Calculated properties

optB86b-vdW gives B2 ZrIr an average volume per atom of 18 A^3/atom. Measurements on it find a volume of 18.26 Å³/atom (diffraction).

HSEsol predicts that Ag6Mo10O33 (silver molybdenum oxide) (space group No. 2) (remark: it relaxed far from the starting structure) has an average volume per atom of 14 A^3/atom. Experimentally, it has a volume of 13.71 Å³/atom (diffraction).

PET-OMat (a learned potential that was trained on PBE), at its own relaxed structure and not DFT's predicts that chiolite Na5Al3F14 has an average volume per atom of 12 A^3/atom. Measurements on it find a volume of 11.63 Å³/atom (diffraction).

DFT (PBEsol) predicts that Cu3SbSe3 (space group Pnma) has an average volume per atom of 20 A^3/atom. Experimentally, it has a volume of 20.70 Å³/atom (diffraction).

BEEF-vdW predicts that rocksalt AgF has an average volume per atom of 17 A^3/atom. In experiments on it, the volume is 14.89 Å³/atom (diffraction).

MS2 gives delta-WC an average volume per atom of 10 A^3/atom. As measured, WC (P-6m2) has a volume of 10.38 Å³/atom (300 K, diffraction).

PET-OMat (a learned potential that was trained on PBE), at its own relaxed structure and not DFT's predicts that NbNi3 (space group Pmmn) has an average volume per atom of 12 A^3/atom. Measurements on NbNi3 (Pmmn) find a volume of 12.32 Å³/atom (diffraction).

r2SCAN0 gives ilmenite-type CoTiO3 an average volume per atom of 10 A^3/atom. Experiment gives it a volume of 10.31 Å³/atom (diffraction).

r2SCANh predicts that Li2GeO3 (space group No. 36) has an average volume per atom of 10 A^3/atom. As measured, it has a volume of 10.66 Å³/atom (diffraction).

HSE06+D3 predicts that wurtz-kesterite Li2ZnSnSe4 has an average volume per atom of 23 A^3/atom. Experimentally, it has a volume of 24.45 Å³/atom (296 K, diffraction).

DFT (r2SCAN) predicts that zincblende CuF has an average volume per atom of 14 A^3/atom.

B3LYP predicts that portlandite (Ca(OH)2) has an average volume per atom of 12 A^3/atom. Measurements on Ca(OH)2 (P-3m1) find a volume of 10.96 Å³/atom (diffraction).

PBE+D3 predicts that Sr2CuO2Cl2 (space group No. 139) has an average volume per atom of 17 A^3/atom. Experiment gives Sr2CuO2Cl2 (I4/mmm) a volume of 17.63 Å³/atom (diffraction).

DFT (PBE) predicts that Ba3ThSe7 (barium thorium selenide) (space group No. 44) has an average volume per atom of 32 A^3/atom.

hybrid DFT (HSE06) predicts that CsCl-type HoRh has an average volume per atom of 19 A^3/atom. As measured, it has a volume of 19.44 Å³/atom (diffraction).

PBEsol, at 300 K with vibrations, on the crystal relaxed again in that gives RhSb3 (space group Im-3) an average volume per atom of 25 A^3/atom. As measured, it has a volume of 24.59 Å³/atom (diffraction).